Pt5Rh4 (space group I4/mmm), without spin polarization; r2SCAN meta-GGA; energy of formation -0.02 eV per atom
Ba3MnNb2O9 (space group P-3m1), (01-12) surface; r2SCAN meta-GGA (remark: on (01−12), C next to Ba and Mn, H to O); barrier to splitting adsorbed CH4 in r2SCAN 1.56 eV; barrier to splitting gaseous CH4 in r2SCAN 1.401 eV; transition-state energy for splitting CH4 in r2SCAN 1.40 eV
CoGaMn (110) surface (space group I4mm); RPBE; adsorption energy of H by RPBE -0.30 eV; adsorption energy of CH3 by RPBE 1.05 eV; adsorption energy of H less that of CH3 by RPBE -1.35 eV
Co8FeHf3 (space group R3m); r2SCAN meta-GGA; density 11.19 g/cm³; energy above competing phases 47 meV/atom; cohesive energy 5.35 eV/atom; states at Fermi level 0.65 per eV per atom
F5MgSb (space group Pnma); HSE06 hybrid DFT; net moment 0.00 μB per atom
O9Ti4Tl2 (space group C2/m); HSE06 hybrid DFT; energy of formation -2.71 eV per atom
AuIn3Mg6 (31-1) surface (space group P21/m); r2SCAN meta-GGA; work function 3.85 eV
LaAu2 (space group P6/mmm); r2SCAN meta-GGA; bulk modulus 84 GPa
MgTe5Zn4 (space group I-4); r2SCAN+rVV10; volume 29.1 Å³ per atom
Cu2GeS2Te (space group Imm2); the study of doping limits (r2SCAN, against HSE06's band edges); n-type doping limit below the conduction-band bottom 0.26 eV; p-type doping limit above the valence-band top -0.49 eV
Cu4FeSe4 (space group I-42m), (213) surface; r2SCAN meta-GGA; surface energy 0.47 J/m²
Rb2HgF4 (space group I4/mmm); r2SCAN, harmonic; lowest optical phonon at Γ (negative if imaginary) by r2SCAN -15 cm⁻¹; highest phonon at Γ without the LO shift by r2SCAN 379 cm⁻¹; lowest phonon among the waves that double the cell (negative if imaginary) by r2SCAN -60 cm⁻¹; most imaginary phonon (negative, or 0 if there is none) by r2SCAN -60 cm⁻¹; top of the phonon spectrum by r2SCAN 453 cm⁻¹
CaGe3MgO8 (space group R-3m), without spin polarization; r2SCAN meta-GGA; theoretical band gap 4.20 eV
AgAlCdTe3 (space group Cc); r2SCAN+rVV10; density 5.51 g/cm³; energy above competing phases 13 meV/atom; cohesive energy 3.05 eV/atom
WO(SO4)2 (space group P21/c); r2SCAN+rVV10; density 4.04 g/cm³; energy above competing phases -41 meV/atom; cohesive energy 4.94 eV/atom
AuGaSr (space group Imm2); r2SCAN+rVV10; volume 23.4 Å³ per atom
Hf5N5Sc (space group C2/m); r2SCAN meta-GGA; density 12.14 g/cm³; energy above competing phases 31 meV/atom; cohesive energy 7.30 eV/atom; states at Fermi level 0.34 per eV per atom
AgMg2Sc (space group Fm-3m); r2SCAN meta-GGA; volume 19.7 Å³ per atom
Gd2Zn17 (space group R-3m), (0001) surface; r2SCAN meta-GGA; surface energy 1.19 J/m²
YAlTeO6 (space group P-31c); r2SCAN meta-GGA; bulk modulus 166 GPa
Cu2SnTe3 (101) surface (space group Imm2); BEEF-vdW, on RPBE's structures; adsorption energy of H by BEEF-vdW 0.19 eV
Ag5GaPd6 (001) surface (space group Immm); r2SCAN meta-GGA; surface energy 1.19 J/m²
AlAsTeZn (01-18) surface (space group R3m); r2SCAN+rVV10; surface energy 0.66 J/m²
Ba2N2Zn (space group I4/mmm); r2SCAN+rVV10; shear modulus 25 GPa; Young's modulus 67 GPa
Ga3MnNi4 (space group P4/mmm); r2SCAN, from the Fermi surface; mean plasma frequency 4.56 eV
Ca15MgSb16Sr8 (space group Cm); HSEsol; density 3.88 g/cm³; energy above competing phases 6 meV/atom
Ho5O12V2 (space group C2/m); r2SCAN+rVV10; mean electron mass 4.88 electron masses
Au5CdLa (space group I-4m2); r2SCAN meta-GGA; net moment 0.00 μB per atom
W2B3 (space group Imm2); r2SCAN meta-GGA; energy of formation -0.30 eV per atom
MgO (space group Fm-3m); HSE06+D3; energy of formation -2.96 eV per atom [measured: formation enthalpy = -601.7 kJ/mol (periclase, 298 K, coarse crystals)]
Hg2INaO2 (space group P6222); r2SCAN meta-GGA; volume 21.8 Å³ per atom [measured: volume = 21.50 Å³/atom (diffraction)]
silver gallium telluride (AgGaTe2) (space group I-42d), zinc-for-gallium substitution; a hydrogen-like model (on r2SCAN+rVV10's band mass) (remark: a hydrogen-like estimate); defect's deepest level, from the nearer band edge 0.03 eV; defect's acceptor level, above the valence-band top 0.03 eV